Simulation summary

At the DFT-LDA level, S3 Sb4 Se3 (P2_1/m, #11) shows a theoretical bandgap of 0.69 eV. In the lab, S3 Sb4 Se3 (alloy, Pnma) shows a band gap of 1.33 eV (nanostructure, optical absorption).

At the DFT (PBE) level, WC-type NbN (P-6m2, #187) (at 4 GPa) shows a theoretical bandgap of 0.00 eV. Measurements on NbN (phase not stated) at ambient pressure find a band gap of 0 eV (a metal, no gap).

According to DFT (PBE), a sheet of Fe2SSe (+1.5% uniaxial strain along a shortest lattice vector) has a theoretical bandgap of 0.00 eV.

According to HSE06 hybrid DFT, Pb2 Se1 Te1 (P3m1, #156) has a theoretical bandgap of 1.31 eV. As measured, PbSe0.5Te0.5 (alloy, Fm-3m) has a band gap of 0.3 eV (300 K, optical gap).

According to PBE+D3(BJ), Mo1 S1 Se1 (P-6m2, #187) (+3% biaxial strain in the (0001) plane) (remark: doubtful: the gap is so narrow that the bands may be crossed or inverted) has a theoretical bandgap of 0.14 eV. In the lab, Mo1 S1 Se1 (Janus 1H monolayer, P3m1) shows an optical gap of 1.75 eV (monolayer, 77 K, photoluminescence).

According to LDA (VWN), Al2 Co1 Cu1 (Fm-3m, #225) has a theoretical bandgap of 0.00 eV.

According to AM05, O4 Ru1 W1 (Cmmm, #65) has a theoretical bandgap of 0.00 eV.

At the DFT (PBEsol) level, O4 Sc1 Ta1 (P-4m2, #115) shows a theoretical bandgap of 2.48 eV.

At the DFT (PBE) level, an atomically thin sheet of Hf3 S1 Se7 Zr1 shows a theoretical bandgap of 0.49 eV.

At the GLLB-SC level, C2 Si1 Sn1 (P-4m2, #115) (+2.4% biaxial strain in the (001) plane, other dimensions held) shows a theoretical bandgap of 2.30 eV.

According to DFT (PBE), a sheet of YCI (+3% uniaxial strain along a shortest lattice vector) has a theoretical bandgap of 0.00 eV.

According to DFT-LDA, Hf2 O8 Ta1 Ti1 (Pmm2, #25) has a theoretical bandgap of 0.00 eV.

At the r2SCAN+SOC level, Bi1 Ga1 (P6_3/mmc, #194) (remark: doubtful: it relaxed to a cell whose proportions differ from the given one's by over 8%) shows a theoretical bandgap of 0.00 eV.

At the r2SCAN+rVV10 level, O8 Ti3 Zr1 (C222, #21) (+1.5% uniaxial strain along [010], other dimensions held) shows a theoretical bandgap of 2.68 eV.

At the vdW-DF level, super-tetragonal BiFeO3 (-0.8% biaxial strain in the (001) plane) shows a theoretical bandgap of 0.60 eV.

At the DFT (PBEsol) level, Mo1 Se4 V1 (P-6m2, #187) shows a theoretical bandgap of 0.00 eV.

According to r2SCAN+rVV10, S1 Sn1 (P6_3mc, #186) (remark: doubtful: it relaxed to a cell whose proportions differ from the given one's by over 8%) has a theoretical bandgap of 0.00 eV. Experiment gives S1 Sn1 (orthorhombic, Pnma) a band gap of 1.09 eV (300 K, direct).

At the r2SCAN+rVV10 level, Fe1 O3 P1 (P4mm, #99) (at 5 GPa) shows a theoretical bandgap of 0.23 eV.

According to HSE06 hybrid DFT, Hf1 O4 Zr1 (P4/mmm, #123) has a theoretical bandgap of 4.98 eV.

According to DFT (PBEsol), Ga2 In1 O6 Sc1 (R3, #146) has a theoretical bandgap of 2.77 eV.

At the GW (G0W0 from PBEsol) level, As1 I1 Zn2 (R3m, #160) shows a theoretical bandgap of 1.04 eV.

At the HSE06 hybrid DFT level, cubic perovskite SrTiO3 shows a theoretical bandgap of 3.36 eV. Experiment gives it a band gap of 3.2 eV (bulk).

At the HSE06 hybrid DFT level, an atomically thin sheet of P2 Se1 Te2 shows a theoretical bandgap of 0.97 eV.

At the GW (G0W0 from PBE) level, Hf1 O4 Ti1 (I-4m2, #119) (+0.8% biaxial strain in the (001) plane) shows a theoretical bandgap of 3.98 eV. As measured, Hf1 O4 Ti1 (orthorhombic, Pbcn) has an optical gap of 3.42 eV (film, as deposited, indirect allowed transition, XPS Hf:Ti 0.48:0.52, optical absorption).

According to PBE0@PBE, Hg2 Te3 Zn1 (C2, #5) (+2% biaxial strain in the (001) plane, other dimensions held) has a theoretical bandgap of 1.85 eV.

According to PBE+U, F2 Mn1 (P4_2/mnm, #136) (on the lattice of NiF2) has a theoretical bandgap of 3.55 eV. When unstrained F2 Mn1 (rutile, P42/mnm) is measured, the band gap is 9.0 eV.

At the DFT (PBE) level, O9 Re1 W2 (P-3m1, #164) (-2% uniaxial strain along [11-20]) shows a theoretical bandgap of 0.00 eV.

According to HSE06@PBE, Al4Se3S (P3m1) has a theoretical bandgap of 1.86 eV.

According to GLLB-SC, spinel ZnIn2O4 (Fd-3m) (+2.4% uniaxial strain along [001]) has a theoretical bandgap of 2.82 eV.

According to DFT (PBEsol), Cd1 Pb1 Se1 Te1 (P3m1, #156) (on the lattice of CdHgSeTe) has a theoretical bandgap of 0.00 eV.

According to HSE06 hybrid DFT, B1 CaSe has a theoretical bandgap of 3.11 eV. When it is measured, the band gap is 3.85 eV (NaCl structure, 2 K, indirect, X-Gamma).

According to HSE06@PBE, GeSi3O8 (C2) (+2% biaxial strain in the (001) plane) has a theoretical bandgap of 6.50 eV.